When a neutral C-site vacancy (VC) (site 1 of 2) in 4H-silicon carbide (P63mc, no. 186) (72 atoms per supercell) is calculated with PBEsol, the largest single-site spin moment (m_max) is 0.340 μB.
When Pb at the Ga position (PbGa) in a sheet of gallium(II) sulfide (substitution level 1/18) is calculated with r²SCAN, the largest single-site spin moment (m_max) is 0.126 μB.
When a 2D sheet of MnZnCl4 (C2/m, no. 12) (1L) is calculated with rVV10, the largest single-site spin moment (m_max) is 4.354 μB.
When a 2D sheet of cobalt chloride (P-3m1, no. 164) (2 layers thick) is calculated with LDA, the largest single-site spin moment (m_max) is 2.403 μB.
When LiLaVO4 (P4/nmm, no. 129) is calculated with PBE, the largest single-site spin moment (m_max) is 0.548 μB.
We ran PBE on a neutral Ge-site vacancy (VGe) in phenacite-type germanium nitride (28 atoms per supercell) (remark: doubtful) and found that its largest single-site spin moment (m_max) is 0.667 μB.
We ran PBEsol on PbFe2TiO6 (R3, no. 146) and found that its largest single-site spin moment (m_max) is 3.635 μB.
When the (11-20) surface of Tl2VCS (P-6m2, no. 187) (3.5-Å-thick slab) is calculated with LDA, the largest single-site spin moment (m_max) is 1.305 μB.
When a neutral Te-site vacancy (VTe) (next to 3 As) in Ge2As2Te5 (P-3m1, no. 164) (36 atoms per supercell) is calculated with PBE0, the largest single-site spin moment (m_max) is 0.230 μB.
We ran PBE+D3(BJ) on CrMn2O6 (Cmce, no. 64) and found that its largest single-site spin moment (m_max) is 2.808 μB.
When NiWO4 (P2/c) is calculated with PBEsol, the largest single-site spin moment (m_max) is 1.541 μB. Experimentally, it has an ordered moment of 2.25 μB (for Ni, by neutron diffraction, on a single crystal).
When the (11-20) surface of NaCrSe2 (R-3m, no. 166) (7.3-Å-thick slab) is calculated with HSEsol, the largest single-site spin moment (m_max) is 3.327 μB.
When KMnBi (P4/nmm, no. 129) is calculated with optB88-vdW, the largest single-site spin moment (m_max) is 4.099 μB. In the lab, KMnBi (P4/nmm) shows an ordered moment of 4.5 μB (for Mn, give or take 0.1, at 8.5 K, by neutron diffraction, on a powder).
We ran PBE on the (11-20) surface of Rb2LiFeF6 (P-3m1, no. 164) (9.1-Å-thick slab) and found that its largest single-site spin moment (m_max) is 3.908 μB.
We ran PBE on the (100) surface of strontium nickel tungstate (I4/m, no. 87) (5.6-Å-thick slab) (remark: not the ground state) and found that its largest single-site spin moment (m_max) is 1.400 μB.
When the (001) surface of Fe2TiO5 (Cmcm) (10.1 Å film) is calculated with PBE (remark: not the ground state), the largest single-site spin moment (m_max) is 3.583 μB.
We ran PBEsol+U on a neutral Ti-site vacancy (VTi) (site 2 of 3) in ordered Zr0.25Ti0.75O2 (Pm, no. 6) (24 atoms per supercell) (remark: doubtful: differences from other cells or methods may come from unequal k-meshes, smearings or other settings) and found that its largest single-site spin moment (m_max) is 0.847 μB.
We ran revPBE on CsCl-type CoFe and found that its largest single-site spin moment (m_max) is 2.928 μB. Experimentally, it has an ordered moment of 2.9 μB (for Fe).
When copper chromium disulfide (R3m, no. 160) is calculated with PBE, the largest single-site spin moment (m_max) is 2.660 μB. In the lab, CuCrS2 (R3m) shows an ordered moment of 2.37 μB (for Cr, by neutron diffraction).
When a neutral Sb-site vacancy (VSb) in ordered Li3Sb0.5As0.5 (R-3m, no. 166) (32 atoms per supercell) is calculated with r²SCAN, the largest single-site spin moment (m_max) is 0.026 μB.
When the (001) surface of stranskiite (CuZn2As2O8) (18.8-Å-thick slab) is calculated with PBEsol0, the largest single-site spin moment (m_max) is 0.753 μB.
When a 2D sheet of chromium sulfide bromide (Pmmn, no. 59) (1L) is calculated with HSE03, the largest single-site spin moment (m_max) is 3.038 μB.
When a sheet of CrBr3 (R-3) (1 layer) is calculated with LAK, the largest single-site spin moment (m_max) is 3.030 μB.
We ran r²SCAN on Na2CuF4 (P21/c) and found that its largest single-site spin moment (m_max) is 0.765 μB.
We ran HSE06 on cubic perovskite barium ruthenate (Pm-3m, no. 221) and found that its largest single-site spin moment (m_max) is 1.275 μB.
We ran PBEsol0 on BaSrNiWO6 (F-43m, no. 216) and found that its largest single-site spin moment (m_max) is 1.727 μB.
We ran PBEsol on a sheet of Cr2Br5Cl and found that its largest single-site spin moment (m_max) is 2.885 μB.
We ran HSEsol on LiCrPBr (P3m1, no. 156) and found that its largest single-site spin moment (m_max) is 3.202 μB.
We ran PBE on CsKMnH6 (F-43m, no. 216) and found that its largest single-site spin moment (m_max) is 2.334 μB.
We ran HSEsol on YHoN2 (P4/mmm, no. 123) and found that its largest single-site spin moment (m_max) is 3.972 μB.
We ran rev-vdW-DF2 on CoNiBr4 (C2/m, no. 12) and found that its largest single-site spin moment (m_max) is 2.370 μB.
We ran PBEsol on lithium chromate(V) (Pmn21, no. 31) and found that its largest single-site spin moment (m_max) is 0.902 μB.